Simulation summary

Within HSE06, Rb₃MnO₄ (#121) (at p = 0.5 GPa) is found to have a V/N of 20.8 Å3/atom.
Within PET-MAD-S 1.6 (machine-learned potential), YSc₂Pd₃ (#123) (biaxially strained by +0.8% in the (001) plane) is found to have a V/N of 19.2 Å3/atom.
Within SevenNet-l3i5 (machine-learned potential), Ag₄SnSiS₂Te₄ (#8) (+3.6% uniaxial strain parallel to [010]) (remark: doubtful: it relaxed to a cell whose proportions differ from the given one's by over 8%) is found to have a V/N of 29.2 Å3/atom.
Within PBEsol, FeAu9Cu2 (P4/mmm) is found to have a V/N of 15.8 Å3/atom.
PbCd2SnS4 (Pmmm) was studied in SevenNet-l3i5 (machine-learned potential), where its V/N equals 23.4 Å3/atom.
Cd₂ZnHgTe₄ (#25) was studied in PBEsol, where its V/N equals 32.5 Å3/atom.
Within r²SCAN, Ce3ZnN (P4/mmm) is found to have a V/N of 21.2 Å3/atom.
SrYNaSe3 (Cmcm) was studied in PET-OMAD-S (machine-learned potential), where its V/N equals 25.8 Å3/atom.
Within PET-OMat-S (machine-learned potential), PdZn₂Al (#194) is found to have a V/N of 15.8 Å3/atom.
Pt₂PdSe₆ (#162) was studied in r²SCAN+D3(BJ), where its V/N equals 20.3 Å3/atom.
Within GFN1-xTB (tight binding), silicon (Si) (#63) (remark: doubtful) is found to have a V/N of 17.4 Å3/atom. In the lab, Si (Fd-3m) shows a volume of 20.02 Å³/atom (300 K, diffraction).
BaYSe2F (P4/mmm) was studied in mBEEF, where its V/N equals 27.5 Å3/atom.
Mg₆SnO₈ (#225) (biaxially strained by +1.5% in the (001) plane) was studied in r²SCAN, where its V/N equals 10.5 Å3/atom.
In₂Ga₂PSb₃ (#156) (at p = 2 GPa) was studied in PBEsol, where its V/N equals 28.3 Å3/atom.
Y2AuCu (Pmc21) was studied in PET-MAD-S 1.6 (machine-learned potential), where its V/N equals 22.8 Å3/atom.
ordered Cd₀.₁₂₅Zn₀.₈₇₅Te (#156) was studied in HSE06, where its V/N equals 29.8 Å3/atom.